Q: What does PBE give for SiO₂ (I4/mmm)?
A: The volume per atom is 17.8 Å^3/atom.
As measured, SiO2 (P3121) has a volume of 12.58 Å³/atom (diffraction).

Q: What does LDA give for hcp Mg (remark: without LO-TO splitting)?
A: The highest Γ-point phonon frequency is 262 cm⁻¹.
As measured, Mg (P63/mmc) has a highest zone-centre phonon of 7.23 THz (hcp, 290 K, Γ3+ mode, from force-constant fit to measured phonon data).

Q: What does WC give for α-WO₃ (P4/nmm) (+1.5% shear strain between [001] and [110]) (remark: doubtful)?
A: The electron effective mass m* is 0.24 m_e.
Measurements on unstrained WO3 (P21/c) find an electron mass of 0.9 m_e (298 K, approximate value).

Task: estimate the LDA result for half-Heusler HfNiSi (-3% biaxial strain in the (001) plane).
Answer: mh* (harmonic average over directions) 0.672 m_e

Task: estimate the PBE+D4 result for CdInTeSe (P4/mmm) (+1.5% uniaxial strain along [110]).
Answer: D(E) averaged from about 0.2 eV below to about 0.2 eV above EF 0.231 states/eV per atom, average vF 11.15 10⁵ m/s, strain energy 1.781 meV/atom and axial stress under uniaxial loading (tensile positive) 1.372 GPa

Q: What does r2SCAN give for intermetallic Nb₃W₂Mo₂ (Fmm2)?
A: The longest Nb bond length in the first coordination shell is 3.330 Å.

Task: estimate the SevenNet-l3i5 (machine-learned potential) result for ordered Al₁.₅In₀.₅O₃ (R3).
Answer: lowest zone-center optical phonon frequency (negative if imaginary) 177.2 cm⁻¹

Task: estimate the r2SCAN result for LaScBr₄Cl₂ (Pm) (+0.75% uniaxial strain along [001]) (remark: doubtful).
Answer: electron effective mass m* 2.00 m_e

Task: estimate the rev-vdW-DF2 result for a sheet of WAsBr (+2% biaxial strain in its plane) (remark: doubtful).
Answer: electron affinity (EA) 4.98 eV

Task: estimate the PBE result for SmYFe8B2 (P6/mmm).
Answer: unit-cell edge length a 5.084 Å and c 7.041 Å

Task: estimate the HSE06 result for calcium cadmium zinc sulfide (CaCdZnS₃) (P3m1).
Answer: calculated Eg^dir 2.419 eV

Task: estimate the PBE result for gray antimony (Sb) (-2% biaxial strain in the (0001) plane).
Answer: unit-cell edge length a 4.289 Å, c 11.84 Å, calculated density 6.432 g/cm3, nearest-neighbor distance averaged over all atoms 2.928 Å, shortest Sb–neighbor distance in the first coordination shell 2.928 Å and longest Sb bond length in the first coordination shell 2.928 Å
In the lab, unstrained Sb (R-3m) shows a = 4.309, c = 11.273 Å (298 K) and a density of 6.7 g/cm³ (cast).

Task: estimate the MACE-MPA-0 (machine-learned potential) result for ordered NiGe₀.₅Si₀.₅ (P2₁/m) (+0.8% biaxial strain in the (100) plane).
Answer: strain energy 0.851 meV/atom and average of the two in-plane principal stresses (tension taken as positive) 1.319 GPa

Task: estimate the PBE+D3(BJ) result for Mg₂H₂SiO₅ (Imm2) (remark: doubtful: it includes the strain energy of another functional's geometry).
Answer: E_f -2.26 eV atom⁻¹

Q: What does MACE-MPA-0 (machine-learned potential) give for Pd4GeSi (C2/m)?
A: The bulk modulus B is 140 GPa.

Task: estimate the PBEsol result for ruthenium oxide (RuO₂) (P4₂/mnm).
Answer: volume per atom 10.3 Å^3/atom
Measurements on RuO2 (P42/mnm) find a volume of 10.45 Å³/atom (diffraction).

Task: estimate the PBE result for intermetallic FePtPdNi (Pmm2).
Answer: volume per atom 13.6 Å^3/atom

Task: estimate the PBE result for intermetallic LaNiZn (P-62m).
Answer: volume per atom 20.2 Å^3/atom

Task: estimate the PET-OMat-S (machine-learned potential) result for lithium indium chloride (LiInCl₂) (P4/mmm).
Answer: lowest zone-center optical phonon frequency (negative if imaginary) -166.3 cm⁻¹

Q: What does PBEsol give for potassium iron selenide (KFeSe₂) (C2/c) (-0.75% biaxial strain in the (001) plane) (remark: doubtful: the gap is so narrow that the bands may be inverted)?
A: The electron effective mass m* is 2.06 m_e.

Task: estimate the r2SCAN result for tin tungsten oxide (SnWO₅) (Pmn2₁).
Answer: volume per atom 14.1 Å^3/atom

Q: What does AM05 give for intermetallic TaWRu₂ (Pmmm) (at 10 GPa)?
A: The calculated band gap Eg is 0.00 eV.

Task: estimate the PBEsol result for berlinite (AlPO₄) (P3₂21) (-4.5% uniaxial strain along [11-20]).
Answer: unit-cell edge length a 4.967 Å, c 11.06 Å, calculated density 2.646 g/cm3, nearest-neighbor distance averaged over all atoms 1.569 Å, shortest P–neighbor distance in the first coordination shell 1.531 Å and longest P bond length in the first coordination shell 1.538 Å
In the lab, unstrained AlPO4 (berlinite, P3121) shows a = 4.943, c = 10.974 Å and a density of 2.56 g/cm³.

Task: estimate the PBE result for PbSnSTe (Pmm2) (-3% biaxial strain in the (001) plane).
Answer: volume per atom 31.0 Å^3/atom